Calculated properties

Formula  Space group  experiment  Functional  Remark  E_f [eV/atom]
Sr₂ScRuO₆  P-1  -  DFT (PBEsol)  -  -2.6
CsSrBiBr₆  P-31c  -  PBEsol+D3(BJ)  doubtful: it includes the strain energy of another functional's geometry  -1.8
BaNa₆As  R-3m  -  LAK  doubtful: it includes the strain energy of another functional's geometry  -0.1
Zr₇C₃N₄  R-3m  -  WC  doubtful: it includes the strain energy of another functional's geometry  -1.7
Ba2OsBiO6  R-3  -  HSE06 hybrid DFT  doubtful: it includes the strain energy of another functional's geometry  -1.9
Ti₅Ru₆Al  Immm  -  MACE-MPA-0 (machine-learned potential)  -  -0.8
Y₂Pt₄CdGa  P-3m1  -  DFT (PBEsol)  -  -0.9
Sr₃Ta₂ZrO₉  P-3m1  -  rev-vdW-DF2  -  -3.2
Fr₃CuAg₂As₂  C2/m  -  r2SCAN+D4+SOC  doubtful: it includes the strain energy of another functional's geometry  -0.4
Y₃Co₂In₄  P-6  -  AM05  doubtful: it includes the strain energy of another functional's geometry  -0.4
Pd₃In₇  Im-3m  formation enthalpy -430 kJ/mol, or -0.446 eV per atom (at 300 K, by direct drop calorimetry)  PET-OMat-S (machine-learned potential)  -  -0.4
CuTeBiSe  R3m  -  HSE06 hybrid DFT  -  -0.1
TaPt7  C2/m  -  DFT (PBEsol)  -  -0.4
Mn₅Ru  P-62m  -  MS-B86bl  -  0.2
Hg₅S₂SeTe₂  C2/m  -  DFT (PBEsol)  -  -0.1
AgCdPS₄  I-4  -  HSE06 hybrid DFT  -  -0.4
BaLiPt  P4/nmm  -  BLYP  -  -0.9
Sn₃SeTe₂  I4/mmm  -  AM05  doubtful: it includes the strain energy of another functional's geometry  -0.3
Sr₃Sc₂Cr₂As₂O₅  I4/mmm  -  DFT (PBEsol)  -  -2.3
LuGaSn2  P4/nmm  -  r2SCAN+rVV10+SOC  doubtful: it includes the strain energy of another functional's geometry  -0.4
Na9PTe3  Pm-3m  -  PET-OMat-S (machine-learned potential)  -  -0.7
cadmium metatantalate (CdTa₂O₆)  P4₂/mnm  -  DFT (PBEsol)  -  -2.5
Rh₄NiAg₅  P3m1  -  r2SCAN+rVV10  doubtful: it includes the strain energy of another functional's geometry  0.2
ZrCo₆Pt₄Si₂  P-6m2  -  PET-OMat-S (machine-learned potential)  -  -0.3